Simulation summary

We ran DFT-PBEsol on InSc₂N₃ (I4/mmm) and found that its volume is 11.6 Å³ per atom.
We ran DFT-PBEsol on GeSi₆C₇ (R3m) and found that its volume is 10.6 Å³ per atom.
When Sn₂SO₅ (C2/m) is calculated with DFT-PBEsol, the volume is 14.6 Å³ per atom.
When Mo2C (Pbcn) (-1% biaxial strain in the (001) plane) is calculated with MACE-MPA-0 (machine-learned potential), the volume is 12.3 Å³ per atom.
We ran PBE+U on CoHfTa₂O₈ (P2) and found that its volume is 11.9 Å³ per atom.
When Ga₃AlIn₂N₆ (P31m) is calculated with GFN1-xTB (tight binding), the volume is 14.1 Å³ per atom.
We ran PET-MAD-S 1.6 (machine-learned potential) on GaN and found that its volume is 11.4 Å³ per atom. Experimentally, it has a volume of 11.52 Å³/atom (diffraction).
We ran PET-OMat-S+D3(BJ) (machine-learned potential) on MgCdTe₂ (I4̄2d) (+2% [001] uniaxial strain) and found that its volume is 33.9 Å³ per atom.
When 2H-Ge is calculated with Tersoff (force field), the volume is 22.6 Å³ per atom. In experiments on Ge (Fd-3m), the volume is 22.63 Å³/atom (diffraction).
We ran DFT-r2SCAN on RuNiSi₂ (P2₁) and found that its volume is 12.0 Å³ per atom.
We ran DFT-PBEsol on TiW₂NbO₈ (P2/m) and found that its volume is 11.0 Å³ per atom.
We ran DFT-PBEsol on NbTaMo2 (Fm-3m) (-3% biaxial strain in the (001) plane) and found that its volume is 15.7 Å³ per atom.